Calculations on C3SiTiV (space group P3m1) (at 1.5 GPa) with HSE (remark: without LO-TO splitting) yield a highest Γ-point phonon frequency of 816 cm^-1.
With LDA, we obtain for HgSiSr (space group P63/mmc) (+1.6% axial strain in the [0001] direction) (remark: without LO-TO splitting) a highest Γ-point phonon frequency of 303 cm^-1.
Calculations on SrRhSi3 (space group I4mm) with GGA-PBEsol (remark: without LO-TO splitting) yield a highest Γ-point phonon frequency of 350 cm^-1.
With PET-OMat-S (machine-learned potential), we obtain for MgFeF6 (space group R-3) (remark: without LO-TO splitting) a highest Γ-point phonon frequency of 526 cm^-1.
With SevenNet-0 (machine-learned potential), we obtain for Ge3PO4F3 (space group P1) (remark: without LO-TO splitting) a highest Γ-point phonon frequency of 958 cm^-1.
With HSE, we obtain for CuGeSb (space group P213) (remark: without LO-TO splitting) a highest Γ-point phonon frequency of 205 cm^-1.
With MACE-MPA-0 (machine-learned potential), we obtain for O4SiTi (space group I-4m2) (remark: without LO-TO splitting) a highest Γ-point phonon frequency of 775 cm^-1.
With r²SCAN, we obtain for Bi2O5Sn (space group Cmc21) (remark: without LO-TO splitting) a highest Γ-point phonon frequency of 740 cm^-1.
Calculations on AlCl4SeTa (space group C2) with GGA-PBEsol (remark: without LO-TO splitting) yield a highest Γ-point phonon frequency of 346 cm^-1.
With r2SCAN+D3(BJ), we obtain for double perovskite Ba2LuO6Sb (remark: without LO-TO splitting) a highest Γ-point phonon frequency of 768 cm^-1.
Calculations on MoPt2 (space group Immm) (-0.8% biaxial strain in the (100) plane) with MEAM (force field) (remark: without LO-TO splitting) yield a highest Γ-point phonon frequency of 227 cm^-1.
Calculations on Ba2Cu2ZnO2Se2 (space group I4/mmm) with PET-OMat-S (machine-learned potential) (remark: without LO-TO splitting) yield a highest Γ-point phonon frequency of 398 cm^-1.
Calculations on RaAuSF (space group P4/nmm) with r²SCAN (remark: without LO-TO splitting) yield a highest Γ-point phonon frequency of 271 cm^-1.
With GGA-PBEsol, we obtain for Co4CuY5 (space group P4/mmm) (with the lattice vectors of Sc5Co4Cu) (remark: without LO-TO splitting) a highest Γ-point phonon frequency of 252 cm^-1.
With PET-OMAD-S (machine-learned potential), we obtain for C4Si3Ti (space group P3m1) (remark: without LO-TO splitting) a highest Γ-point phonon frequency of 855 cm^-1.
Calculations on PdNiP (space group P-62m) with r²SCAN (remark: without LO-TO splitting) yield a highest Γ-point phonon frequency of 336 cm^-1.
In the lab, unstrained Ba2CdO6Te (Fm-3m) shows a highest zone-centre phonon of 745 cm⁻¹ (powder, Raman). Calculations on Ba2CdO6Te (space group R-3) (+3.6% biaxial (0001) strain at constant perpendicular cell length) with r²SCAN (remark: without LO-TO splitting) yield a highest Γ-point phonon frequency of 657 cm^-1.
Calculations on BMg3N3 (space group P63/m) (at 12 GPa) with GGA-PBEsol (remark: without LO-TO splitting) yield a highest Γ-point phonon frequency of 1072 cm^-1.
Calculations on HfPd2Ag (space group P4/mmm) with HISS (remark: without LO-TO splitting) yield a highest Γ-point phonon frequency of 189 cm^-1.
With GGA-PBEsol, we obtain for Hf2NTa (space group Cmmm) (remark: without LO-TO splitting) a highest Γ-point phonon frequency of 673 cm^-1.
With r2SCAN+rVV10, we obtain for As2CdZn2 (space group R-3m) (remark: without LO-TO splitting) a highest Γ-point phonon frequency of 223 cm^-1.
With PET-MAD-S 1.6 (machine-learned potential), we obtain for PbHg4S3Se2 (space group C2/m) (remark: without LO-TO splitting) a highest Γ-point phonon frequency of 223 cm^-1.
With SevenNet-l3i5+D3(BJ) (machine-learned potential), we obtain for Al2Mg2Se5 (space group P-3m1) (remark: without LO-TO splitting) a highest Γ-point phonon frequency of 481 cm^-1.
With r²SCAN, we obtain for V4FeNi (space group P4/mmm) (remark: doubtful; without LO-TO splitting) a highest Γ-point phonon frequency of 312 cm^-1.